Task: estimate the r2SCAN result for tetragonal Zn3P2S8 (I-4m2).
Answer: formation energy -0.47 eV/atom

Task: estimate the r2SCAN result for monoclinic intermetallic Mn5Fe2 (C2/m) (remark: the magnetic order is undecided).
Answer: largest atomic moment 3.59 μB, magnetisation 0.00 T, size of the spin polarisation at Fermi level 0.00 % and lead of parallel spins over the best other order -146 meV per magnetic atom

Task: estimate the r2SCAN result for the (111) surface of Fe3Pd5 (Cmmm).
Answer: surface energy 1.78 J/m2

Q: What does r2SCAN give for orthorhombic Mg2AsN3 (Cmc2_1)?
A: The electronic permittivity by r2SCAN is 4.40.

Task: estimate the r2SCAN result for monoclinic potassium indium sulfide KIn5S8 (C2/m).
Answer: electronic permittivity by r2SCAN 6.11

Q: What does r2SCAN give for orthorhombic intermetallic HfCoCu (Cmcm)?
A: The volume is 14.1 Å³/atom.

Q: What does r2SCAN give for hexagonal intermetallic La23PtAl72 (P-6m2)?
A: The calculated band gap is 0.00 eV.

Q: What does r2SCAN give for tetragonal scheelite bismuth vanadium tetraoxide (I4_1/a)?
A: The depth of the self-trapped electron's level is 1.08 eV, the electron self-trapping energy is 0.42 eV and the depth of the level of an electron self-trapped on Bi is 0.00 eV.

Task: estimate the band alignment in G0W0 (on r²SCAN's bands) result for tetragonal lanthanum molybdenum oxide La2MoO6(101) surface (I-42m) (remark: about 0.5 eV more on a face of like energy).
Answer: ionisation energy by G0W0 at the most stable face 7.05 eV and electron affinity by G0W0 1.26 eV

Task: estimate the r2SCAN result for hexagonal nickel gallium germanide Ni3GaGe2(10-10) surface (P6/mmm) (nonmagnetic calculation).
Answer: work function 4.72 eV

Task: estimate the r²SCAN+rVV10 result for orthorhombic silver bismuth oxide Ag2BiO3 (Pnn2).
Answer: net magnetic moment 0.00 μB/atom

Task: estimate the the study of adsorption in HSE06+D4 (starting from r²SCAN's structures) result for orthorhombic yttrium titanium nitride YTi4N6(130) surface (Cmcm) (remark: at this coverage).
Answer: adsorption energy of H by HSE06+D4 -0.64 eV

Task: estimate the r2SCAN result for chalcopyrite-type zinc tin diphosphide(100) surface.
Answer: surface energy 0.83 J/m2

Q: What does revTPSS give for tetragonal intermetallic Sc4CoZn3 (P4/mmm) (remark: the magnetic order is undecided)?
A: The net magnetic moment is 0.05 μB/atom.

Q: What does TASK give for monoclinic indium gallium arsenide InGa2As3 (Cc)?
A: The calculated excess of the least direct gap over the band gap in TASK is 0.00 eV.

Task: estimate the r2SCAN result for hexagonal lanthanum beryllium scandium sulfide La3BeScS7 (P6_3).
Answer: mean electron effective mass 1.20 m_e

Q: What does r2SCAN give for interstitial O in Sc5WRu6 (Cmmm)?
A: The binding energy of one added O atom is 3.45 eV, the volume that one added O atom takes up is 7.6 Å³ and the change of the cell's net moment with one O atom added is 0.00 μB.

Task: estimate the r2SCAN result for tetragonal hafnium vanadium arsenide HfVAs(001) surface (I4/mmm).
Answer: surface energy 1.76 J/m2

Task: estimate the HSE06 result for tetragonal sulfuryl difluoride (P4_12_12).
Answer: calculated least direct gap 8.36 eV

Task: estimate the r2SCAN result for hexagonal scandium aluminum nitride Sc3AlN2(10-10) surface (P6_3/mmc).
Answer: surface energy 1.38 J/m2

Q: What does r2SCAN give for triclinic sodium orthoplumbate(10-1) surface (P-1)?
A: The surface energy is 0.59 J/m2.

Task: estimate the PBEsol result for cubic intermetallic LiMgPtAl(331) surface (F-43m).
Answer: surface energy 1.23 J/m2

Q: What does r²SCAN+rVV10 give for orthorhombic lutetium rhodium germanide LuRhGe2 (Immm)?
A: The density is 9.75 g/cm³, the energy above competing phases is 2 meV/atom, the cohesive energy is 5.47 eV/atom and the states at Fermi level is 0.25 per eV per atom.

Task: estimate the r2SCAN result for orthorhombic intermetallic YZn3 (Pnma).
Answer: volume 18.0 Å³/atom
Experiment gives YZn3 (Pnma) a volume of 18.62 Å³/atom (diffraction).